Calculated properties

We ran r2SCAN on Rb2W3O9(TeO3) [P31c] and found that its compression modulus is 57 GPa.

We ran r2SCAN on TaZn2Ga [P4/mmm] and found that its compression modulus is 148 GPa.

When La4Be5B11O27F [P1] is calculated with r²SCAN+rVV10, the compression modulus is 172 GPa.

When MgOs2O6 [P4_2/mnm] is calculated with r2SCAN, the compression modulus is 218 GPa.

We ran r²SCAN+D4 on WC-type MoP and found that its compression modulus is 236 GPa. In experiments on MoP (P-6m2), the bulk modulus is 213 GPa (WC-type hexagonal, powder, 300 K, high-pressure synchrotron XRD).

When Bi2TeS2 [R3m] is calculated with r²SCAN+rVV10, the compression modulus is 34 GPa.

We ran r2SCAN on Ga2TaNb3O12 [Cmmm] and found that its compression modulus is 242 GPa.

We ran r2SCAN on InAlO3 [R3c] and found that its compression modulus is 191 GPa.

When Zn4PdO5 [P2/m] is calculated with r2SCAN, the compression modulus is 137 GPa.

We ran r²SCAN+rVV10 on LiCu2Bi7Sb2 [R3m] and found that its compression modulus is 41 GPa.

When BiCdSiS4 [P4/nnc] is calculated with r2SCAN, the compression modulus is 24 GPa.

We ran r²SCAN+rVV10 on MgGa2SnAs4 [I-42m] and found that its compression modulus is 64 GPa.

We ran r2SCAN on Y2CF2 [P63mc] and found that its compression modulus is 91 GPa.

When BaAl2Si2O8 [P2_1/c] is calculated with r2SCAN, the compression modulus is 73 GPa.

We ran r²SCAN+rVV10 on CsPbF3 [R3c] and found that its compression modulus is 36 GPa.

We ran r2SCAN on HfGeTe [P4/nmm] and found that its compression modulus is 41 GPa.

When Na2CoF4 [Pbam] is calculated with r2SCAN, the compression modulus is 62 GPa.

When Fe4Co3IrAl5Si3 [R3m] is calculated with PBEsol, the compression modulus is 227 GPa.

We ran r2SCAN on NbCoGe [F-43m] and found that its compression modulus is 195 GPa.

When CaBi6S4 [P-3m1] is calculated with r2SCAN, the compression modulus is 26 GPa.

When Cs3BiTe3 [P2_13] is calculated with r²SCAN+rVV10, the compression modulus is 9 GPa.

When Na2ZnB6 [P4/mmm] is calculated with r2SCAN, the compression modulus is 85 GPa.

We ran r²SCAN+rVV10 on HgIn2Te4 [P-42c] and found that its compression modulus is 31 GPa. When HgIn2Te4 (defect stannite, I-42m) is measured, the bulk modulus is 29.9 GPa (single crystal, ultrasonic pulse superposition).

When Ga2Te5 [Cmc2_1] is calculated with r²SCAN+rVV10, the compression modulus is 20 GPa.

When TiAg7Cd3Al3B4 [P3m1] is calculated with r2SCAN, the compression modulus is 111 GPa.

When TiZnGe [P4/nmm] is calculated with r2SCAN, the compression modulus is 112 GPa.

We ran r2SCAN on NaSrMg [Imma] and found that its compression modulus is 17 GPa.

We ran r2SCAN on Mn3Si [Pm-3m] and found that its compression modulus is 140 GPa.

When Li2Ni19Si6O32 [C2/m] is calculated with r2SCAN, the compression modulus is 206 GPa.

When Ag9Si2O8(NO3) [P1] is calculated with r²SCAN+rVV10, the compression modulus is 83 GPa.

We ran r2SCAN on NaCuS2 [C2/m] and found that its compression modulus is 38 GPa.

We ran LDA on LaPtO [Cmcm] and found that its compression modulus is 96 GPa.